Calculated properties

Crystal; Symmetry; Case; Theory; Calculated largest eigenvalue gap in the neighborhood of the Fermi level [eV]; Calculated gap between the highest occupied and lowest unoccupied levels [eV]; lab value
rhombohedral titanium vanadium oxide (TiVO3); R-3; point defect Cl_{O}, site fraction 1/24; SCAN+rVV10; 0.390; 0.390; -
scheelite-type BaWO4; I41/a; -; GGA-PBEsol; 4.701; 4.701; -
Ga2TeSe; P-6m2; -; HSEsol; 0.870; 0.870; GaTe0.5Se0.5 (alloy, monoclinic, C2/m): band gap = 1.8 eV (nanostructure, photoluminescence)
2H-SnS2; P-3m1; -; TPSSh; 2.130; 2.130; band gap = 2.1 eV (n-type)
trigonal titanium tin platinum selenide (TiSn2PtSe8); P3m1; neutral point defect O_{i}, cell size N_atoms = 36; B3LYP; 0.780; 0.780; -
orthorhombic magnesium indium oxide; Imma; point defect Ge_{In} (6-fold site), site fraction 1/8; HSE; 2.571; 0.000; -
monoclinic silver thallium telluride (AgTl3Te2); P2_1/c; point defect Hg_{Tl} (12-fold site), site fraction 1/12; LDA; 0.519; 0.000; -
tetragonal In5NP4; I-4; -; r2SCAN+rVV10; 0.578; 0.578; -